1. La2FeSnO6 (R-3), Zr substituting for La, 1 in 6: PBEsol (remark: not the ground state; doubtful: the cell isn't fully relaxed) net spin magnetization integrated over the cell 13 Bohr magnetons, largest local magnetic moment (spin contribution) 3.704 Bohr magnetons
2. RbSb2 (C2/m), (110) surface, 8.0 Å film: MACE-MPA-0 (machine-learned potential) surface energy σ 0.32 J/m2
3. V2FePt6 (P-62m), (10-10) face, 6.4 Å slab: PBEsol (remark: not the ground state; doubtful: the cells may be in different spin or electronic states, so their differences needn't come from the stated change) electron work function 5.14 eV
4. Ni2Mo3O8 (P63mc): AM05 (remark: doubtful: it includes the strain energy of another functional's geometry) heat of formation -1.50 eV/atom
5. Au4CuInSn6 (R3), neutral Au vacancy (site 4 of 4), 24-atom cell, from the pure elements: PBEsol energy of formation 0.76 eV
6. CdTiTeO6 (P312), neutral V_{O} center, 27-atom supercell, referenced to the pure elements: r²SCAN (remark: doubtful) energy of formation 2.75 eV
7. IrCoGe2 (P4/mmm): PBEsol+SOC average DOS within approximately ±0.2 eV of the Fermi level 0.754 states/eV per atom, largest local magnetic moment (spin contribution) 0.454 Bohr magnetons, maximum absolute site-resolved orbital moment m_orb 0.034 Bohr magnetons
8. YNiB4 (I4/mmm), neutral V_{Y} center (site 2 of 2), 24 atoms/cell: r²SCAN+rVV10 average DOS within approximately ±0.4 eV of the Fermi level 0.239 states/eV per atom
9. KLi2Sb, (010) thin film, slab thickness of about 14 Å, surface indexed in the ordered cell: GW (G0W0@PBE) calculated minimum vertical band gap 2.011 eV
10. InGaBi2 (C2/m), (110) face, 4.3 Å slab: HSE12s (remark: doubtful: it includes the strain energy of another functional's geometry) surface energy σ 0.25 J/m2
11. Fe9AlGa2 (P-3m1): PBEsol+DMFT largest paramagnetic-state d-shell local moment at long times 1.759 Bohr magnetons, maximum short-time (τ = 0) d-shell moment 2.314 Bohr magnetons
12. CsCl-type RuAl: r²SCAN (remark: doubtful) reflectivity R(λ = 589 nm) 54.61 %, index of refraction at 589 nm 0.966, k at 589 nm 2.156
13. Ti5Nb3C4 (Cm), neutral V_{Ti} center (site 3 of 4), 24 atoms/cell: WC average DOS within approximately ±0.4 eV of the Fermi level 0.586 states/eV per atom
14. TlCdZrF7 (Cmcm), neutral V_{F} center (site 4 of 4), 40 atoms/cell: PBEsol (remark: doubtful: a label or description may not fit the structure that was computed) largest local magnetic moment (spin contribution) 0.153 Bohr magnetons
15. Zr3S3Se2Te (P3m1), Sc substituting for Zr (next to 6 S), 1 in 12: rVV10 substitution energy E_sub -0.02 eV
16. ScZrCu10 (Pmmm), neutral B_{i} center, 24-atom supercell, referenced to the pure elements: LDA (remark: doubtful: it includes the strain energy of another functional's geometry) energy of formation 0.35 eV
17. CaPb2O2Cl2 (C2/m), two-dimensional (2D) nanosheet, thickness of 2 layers: rVV10 electron band mass 0.44 m_0
18. TiSi2C3 (P3m1), (11-20) face, 6.3 Å slab: PBEsol CBM depth below vacuum 3.96 eV
19. ZrRh6Ge4 (P-6m2), neutral C interstitial, 33-atom cell: HSE06 average DOS within approximately ±0.4 eV of the Fermi level 0.317 states/eV per atom
20. YIr2B2 (Fddd), (010) face, 6.9 Å slab: SevenNet-0 (machine-learned potential) surface energy σ 1.33 J/m2
21. NiAgCu4Al2 (R3m), (11-20) face, 10.3 Å slab: r²SCAN mean nearest-neighbor separation 2.468 Å, film thickness (nucleus to nucleus) 8.778 Å, separation of the closest pair of atoms 2.395 Å
22. PdFe2Cu2Ni2 (P-1): r²SCAN+rVV10 average DOS within approximately ±0.4 eV of the Fermi level 0.642 states/eV per atom, spin polarization near EF -56.16 %, largest local magnetic moment (spin contribution) 3.163 Bohr magnetons
23. CrPO5 (Cc), W substituting for Cr, 1 in 4: PBEsol substitution energy E_sub -1.72 eV
24. BaIrSbO6 (P312), neutral V_{O} center, 27 atoms/cell: HSE06 (remark: doubtful) calculated maximum gap around the Fermi energy 0.654 eV
25. KBiSeTe (R3m), (11-20) face, 4.4 Å slab: HISS+SOC ionisation energy 4.96 eV
26. NbMo2 (I4/mmm), (110) face, 9.0 Å slab: BLYP (remark: doubtful: it includes the strain energy of another functional's geometry) surface energy σ 2.11 J/m2
27. V2O5 (Fdd2), neutral H_{i} center, 28 atoms/cell: GW (G0W0@r²SCAN) calculated maximum gap around the Fermi energy 3.107 eV, calculated highest occupied to lowest unoccupied eigenvalue gap 1.739 eV [measured: undoped V2O5 (Pmmn): optical gap 2.31 eV (powder, diffuse reflectance)]
28. K2UO4 (Cmmm), Nb_{U} center, doped with 25% niobium: PBEsol+U calculated maximum gap around the Fermi energy 3.108 eV, calculated highest occupied to lowest unoccupied eigenvalue gap 0.023 eV
29. LaRhGe (P63/mmc): HSEsol average DOS within approximately ±0.2 eV of the Fermi level 0.751 states/eV per atom
30. CaMgSn2O6 (R3): PBEsol electron band mass 0.32 m_0
31. TaRhSi (Pnma): r²SCAN+D3(BJ) heat of formation -0.92 eV/atom
32. Hf6CN2 (P-31m), neutral C_{i} center, 27 atoms/cell: MVS average DOS within approximately ±0.4 eV of the Fermi level 0.453 states/eV per atom